First-principles data

[HSE06 hybrid DFT] Al2CO [R-3m]: calculated maximum bandgap in the neighbourhood of the Fermi energy = 1.775 eV, calculated energy separation between the highest filled and lowest empty states = 1.775 eV
[HSE06 hybrid DFT] rutile O₂Sn: calculated maximum bandgap in the neighbourhood of the Fermi energy = 2.928 eV, calculated energy separation between the highest filled and lowest empty states = 2.928 eV; vs measured: band gap = 3.5 eV (rutile)
[GGA-PBEsol] Mo₂Se₅TeV, substitutional niobium on the molybdenum site (Nb_Mo) (next to 4 Se and 2 Te) in a sheet, sublattice concentration 1/6: calculated maximum bandgap in the neighbourhood of the Fermi energy = 0.610 eV, calculated energy separation between the highest filled and lowest empty states = 0.000 eV
[HSEsol] tetragonal AlO₆TaZr [P4₂nm]: calculated maximum bandgap in the neighbourhood of the Fermi energy = 4.319 eV, calculated energy separation between the highest filled and lowest empty states = 4.319 eV
[DFT-LDA] YInSe2 [R-3m]: calculated maximum bandgap in the neighbourhood of the Fermi energy = 0.690 eV, calculated energy separation between the highest filled and lowest empty states = 0.690 eV
[HSE06 hybrid DFT] monoclinic Ga₄O₈V [C2/m], substitutional cobalt on the gallium site (Co_Ga) (4-fold site), sublattice concentration 1/8 (remark: doubtful): calculated maximum bandgap in the neighbourhood of the Fermi energy = 1.925 eV
[HSE06+SOC] hexagonal CdTe, substitutional iron on the cadmium site (FeCd), sublattice concentration 1/18 (remark: doubtful): calculated maximum bandgap in the neighbourhood of the Fermi energy = 1.264 eV, calculated energy separation between the highest filled and lowest empty states = 1.264 eV; vs measured: CdTe (P63mc): band gap = 1.47 eV (film, UV-Vis absorption)
[B3PW91] 8H-CSi: calculated maximum bandgap in the neighbourhood of the Fermi energy = 3.162 eV, calculated energy separation between the highest filled and lowest empty states = 3.162 eV; vs measured: band gap = 2.86 eV (8H, indirect, exciton gap)
[HSE06 hybrid DFT] zircon-type LuO₄V, substitutional palladium on the vanadium site (Pd_V), sublattice concentration 1/6 (remark: doubtful): calculated maximum bandgap in the neighbourhood of the Fermi energy = 1.988 eV; vs measured: undoped LuO4V (I41/amd): band gap = 3.8 eV (single crystal)
[PBE0] monoclinic Br₂ClHK₄ [P2/m], neutral bromine vacancy (VBr) (site 2 of 2), supercell size: 32 atoms: calculated maximum bandgap in the neighbourhood of the Fermi energy = 3.024 eV, calculated energy separation between the highest filled and lowest empty states = 1.565 eV, total magnetization of the cell = 1 μ_B, maximum local spin moment = 0.008 μ_B
[r2SCAN+D4] trigonal Al₈AsSb₇ [P3m1]: calculated maximum bandgap in the neighbourhood of the Fermi energy = 0.655 eV, calculated energy separation between the highest filled and lowest empty states = 0.655 eV
[SCAN] TiCl2 [Fmm2], Nb substituting for Ti, 1 in 12: calculated maximum bandgap in the neighbourhood of the Fermi energy = 0.829 eV, calculated energy separation between the highest filled and lowest empty states = 0.000 eV